Calculated properties

chromium niobium sulfide (Cr3Nb9S16) (space group C2/m) | r2SCAN meta-GGA | atomic volume: 17.6 Å³/atom
LaKSiO4 (space group P21/c) | r2SCAN meta-GGA | atomic volume: 13.9 Å³/atom
cesium gallium thorium telluride (CsGa3Th3Te3) (space group C2/m) | r²SCAN+rVV10 | atomic volume: 33.0 Å³/atom
MgCuAgSiS4 (space group I-4) | HSE06 hybrid DFT | atomic volume: 20.3 Å³/atom
aluminum hafnium nitride (AlHf4N3) (space group P-6m2) | r2SCAN meta-GGA | atomic volume: 13.7 Å³/atom
iron chromium oxide (Fe2Cr2O9) (space group C2/c) | r²SCAN+U+rVV10 | atomic volume: 16.5 Å³/atom
Sc2SiAs (space group Cmcm) | r2SCAN meta-GGA | atomic volume: 19.4 Å³/atom
silver indium niobium sulfide (Ag4InNbS6) (space group P3) | r2SCAN meta-GGA | atomic volume: 21.1 Å³/atom
titanium rhenium silicide (TiReSi4) (space group P4/mmm) | r2SCAN meta-GGA | atomic volume: 13.3 Å³/atom
Co4GaGeAs2 (space group Pm) | r²SCAN+rVV10 | atomic volume: 12.9 Å³/atom
indium vanadium oxide (InVO2) (space group C2/m) | r2SCAN meta-GGA | atomic volume: 13.0 Å³/atom
Al4H6C3(BP4O16)(PO4) (space group P21) | HSE06 hybrid DFT | atomic volume: 12.7 Å³/atom
Cs4RbTh10Ga24 (space group Pmm2) | r²SCAN+rVV10 | atomic volume: 29.2 Å³/atom
yttrium germanide (YGe) (space group Pnma) | GGA-PBEsol | atomic volume: 22.0 Å³/atom
tetragonal thulium digermanate | HSE06 hybrid DFT | atomic volume: 12.6 Å³/atom [measured: volume 12.78 Å³/atom (diffraction)]
Sn9Ag8ReMg6Sc3 (space group Imm2) | r2SCAN meta-GGA | atomic volume: 22.7 Å³/atom